| crystal | symmetry | case | experimental value | functional | remark | result |
|---|---|---|---|---|---|---|
| titanium monoselenide | P6₃/mmc | - | TiSe (phase not stated): formation enthalpy = -222 kJ/mol (298.15 K, provisional value, uncertainty 42 kJ/mol, phase homogeneity range uncertain, calorimetry) | MACE-MPA-0 (machine-learned potential) | - | formation energy -1.1 eV/atom |
| Mg₂Co₁₀As₃P | C2 | - | - | GGA-PBEsol | - | volume 12 Å³/atom |
| Cs₂SCl₄Br₂ | I4/mmm | - | - | HSE06 | - | electron effective mass 0.65 m_e |
| Ti₄CdSiC₂ | P-6m2 | - | - | r²SCAN | - | density 5.324 g/cm³; mean distance to the nearest neighbour 2.297 Å; lattice constant a 3.070 Å; lattice constant c 13.60 Å; mean distance from the Cd site to its 12 nearest neighbours 3.058 Å |
| 8H-silicon carbide | - | - | volume = 10.34 Å³/atom (8-layer polytype, diffraction) | Tersoff (force field) | - | volume 10 Å³/atom |
| CHBr₃ | P6₃ | external pressure of 8 GPa | - | GLLB-SC | doubtful | hole mass (harmonic mean over directions) 0.834 m_e |
| Ti₄W₅ | I4/mmm | +1.2% strain applied along the [100] axis | - | r²SCAN | - | density of states within about 0.2 eV of the Fermi level 1.168 states/eV per atom; energy relative to the unstrained cell 1.245 meV/atom; uniaxial stress, positive in tension 2.222 GPa |
| CaCo2Ge2 | I4/mmm | on the lattice of CaCo2Sn2 | - | r²SCAN | doubtful: a control may not isolate what it is meant to, or may not be quite as described | density of states within about 0.2 eV of the Fermi level 0.639 states/eV per atom |
| LiCdInSe₃ | Cm | +3% biaxial (010) strain at constant perpendicular cell length | - | HSEsol | - | calculated smallest direct gap 1.745 eV; hole mass (harmonic mean over directions) 0.465 m_e |
| Sr2SnPtO6 | Fm-3m | - | - | optB88-vdW | - | volume 14 Å³/atom |
| ordered In₀.₇₅Ga₀.₂₅S | Cm | +2% isotropic strain within the (100) plane | - | r²SCAN+D3(BJ) | - | longest distance from In to its first shell of neighbours 2.773 Å; strain normal to the (100) plane -1.458 % |
| In₂Ga₃N₂Sb₃ | R3m | - | - | GGA-PBEsol | - | volume 23 Å³/atom |